{"formula": "Ag2HgGeS3Se", "sg": "Cm", "case": "(010) surface, 11.9 Å film", "xc": "HISS+SOC", "ionization potential [eV]": 6.9}
{"formula": "(11-20) CHfSbZr surface", "sg": "P-3m1, no. 164", "case": "5.1 Å film", "xc": "r2SCAN", "mean distance to the nearest neighbour [Å]": 2.372, "distance between the film's outermost nuclei [Å]": 4.118, "shortest distance between two atoms [Å]": 2.154}
{"formula": "isokite (CaFMgO4P)", "case": "neutral Mg vacancy, 48-atom cell", "xc": "PBEsol", "calculated widest gap near the Fermi level [eV]": 5.811, "calculated gap between filled and empty levels [eV]": 0.000}
{"formula": "TiMnIrSn", "sg": "F-43m", "case": "neutral Ir-on-Mn antisite, 32-atom cell", "xc": "DD-r²SCANH", "calculated gap between filled and empty levels [eV]": 0.067, "largest spin moment on one atom [μB]": 2.981}
{"formula": "LaYAg2", "sg": "Fm-3m", "case": "(110) surface, 13.0 Å film", "xc": "PBEsol", "surface energy [J/m2]": 1.0}
{"formula": "HgIn2S4", "sg": "Fd-3m", "experiment": "band gap 2.0 eV (spinel, 300 K, direct, optical)", "xc": "M05-2X", "calculated widest gap near the Fermi level [eV]": 3.866, "calculated gap between filled and empty levels [eV]": 3.866}
{"formula": "(100) AsCu2NiS4 surface", "sg": "I-42m, no. 121", "case": "13.0 Å film", "xc": "HISS", "remark": "doubtful: it includes the strain energy of another functional's geometry", "surface energy [J/m2]": 0.3}
{"formula": "(100) GaIr2SiY surface", "sg": "P4/nmm, no. 129", "case": "4.1 Å film", "xc": "HSE06", "calculated band gap [eV]": 0.0}
{"formula": "SiO2", "sg": "Ibam", "case": "Bi substituting for Si (site 1 of 2), 1 in 12", "xc": "LDA", "net spin moment of the cell [μB]": 1, "largest spin moment on one atom [μB]": 0.229}
{"formula": "GaAl2BN4", "sg": "I-4", "xc": "PBEsol", "remark": "without LO-TO splitting", "highest zone-center phonon [cm-1]": 785}
{"formula": "GeIn5S2Se2", "sg": "C2/m, no. 12", "xc": "BEEF-vdW", "density of states within about 0.4 eV of the Fermi level [states/eV per atom]": 0.265}
{"formula": "(001) MoSi2-type Al2Os surface", "case": "12.4 Å film", "xc": "HSE06", "calculated band gap [eV]": 0.0}
{"formula": "(001) AsAuTe surface", "sg": "C2/m, no. 12", "case": "6.6 Å film", "xc": "HSE06", "electron affinity [eV]": 4.2}
{"formula": "AsIn8P6Sb", "sg": "Pm, no. 6", "case": "neutral P vacancy (site 6 of 6), 32-atom cell, from the pure elements", "xc": "vdW-DF", "remark": "doubtful: it includes the strain energy of another functional's geometry", "formation energy [eV]": 1.6}
{"formula": "1T-TiTe2", "sg": "P-3m1", "experiment": "volume 26.76 Å³/atom (diffraction)", "xc": "rev-vdW-DF2", "volume [Å³/atom]": 26}
{"formula": "S4Sb6Te5", "case": "neutral Te-on-S antisite defect (site 1 of 4) in a sheet, 30-atom cell", "xc": "MS0", "remark": "doubtful", "electron affinity [eV]": 4.1}
{"formula": "CrF6Rb2", "sg": "Fm-3m, no. 225", "case": "neutral interstitial Rb, 36-atom cell", "xc": "HSE06", "density of states within about 0.4 eV of the Fermi level [states/eV per atom]": 0.109, "spin polarisation near the Fermi level [%]": 100, "net spin moment of the cell [μB]": 9, "largest spin moment on one atom [μB]": 2.333}
{"formula": "BaCaIr2N2", "sg": "P-4m2, no. 115", "xc": "BLYP", "density of states within about 0.4 eV of the Fermi level [states/eV per atom]": 0.357}
{"formula": "CaCu2O3", "sg": "Pmmn, no. 59", "case": "Nb dopant on a Ca site, 1 in 8", "xc": "r2SCAN", "lattice constant a [Å]": 4.281, "lattice constant b [Å]": 9.743, "lattice constant c [Å]": 3.502, "mean distance from the doped site to its 6 nearest neighbours [Å]": 2.024, "change in volume per atom [%]": 0.129}
{"formula": "Ba3O6W", "sg": "C2/m, no. 12", "xc": "HSE06", "volume [Å³/atom]": 17}
{"formula": "(001) Au5Sn4 surface", "sg": "I4/m, no. 87", "case": "8.1 Å film", "xc": "PBEsol", "surface energy [J/m2]": 0.6}
{"formula": "(001) MgRu5Y6 surface", "sg": "Immm, no. 71", "case": "21.6 Å film", "xc": "r2SCAN", "work function [eV]": 3.5}
{"formula": "SrLaAgZn", "sg": "Pm", "xc": "HSE06", "density of states within about 0.4 eV of the Fermi level [states/eV per atom]": 0.733, "energy of mixing from Sr2AgZn and La2AgZn in the Amm2 structure [meV/atom]": 18.29}
{"formula": "(10-10) GeSi2Ti6 surface", "sg": "P-62m, no. 189", "case": "11.9 Å film", "xc": "HSE06", "remark": "doubtful: it includes the strain energy of another functional's geometry", "surface energy [J/m2]": 2.6}
{"formula": "MoS3SeSn", "sg": "C2/m, no. 12", "case": "freestanding sheet, 1 layer", "xc": "LDA", "density of states within about 0.2 eV of the Fermi level [states/eV per atom]": 0.375}
{"formula": "(110) AgO2Sr surface", "sg": "C2/m, no. 12", "case": "8.6 Å film", "xc": "MACE-MPA-0 (machine-learned potential)", "surface energy [J/m2]": 0.9}
{"formula": "KRb2TiCl6", "sg": "R-3", "xc": "PET-OMat-S (machine-learned potential)", "elastic Debye temperature [K]": 117.8}
{"formula": "Al2InN6Sc3", "sg": "Pm, no. 6", "case": "Zr dopant on a Sc site (site 2 of 3), 1 in 6", "xc": "WC", "remark": "doubtful: it includes the strain energy of another functional's geometry", "substitution energy [eV]": 0.9}
{"formula": "SnGe3Se8", "sg": "C2", "xc": "HSE06", "calculated band gap [eV]": 2.5}
{"formula": "Cu2FeAlO4", "sg": "P-3m1", "case": "(10-10) surface, 9.8 Å film", "xc": "PET-OMat-S (machine-learned potential)", "surface energy [J/m2]": 0.8}
{"formula": "B2Ca3Pt6Si", "sg": "C2/m, no. 12", "xc": "r²SCAN+SOC", "density of states within about 0.4 eV of the Fermi level [states/eV per atom]": 0.321}
{"formula": "CaF4Mg", "case": "(001) surface slab, about 8 Å thick (on the ordered crystal's own axes), with H for the outermost F", "xc": "r2SCAN", "electron affinity [eV]": 0.6}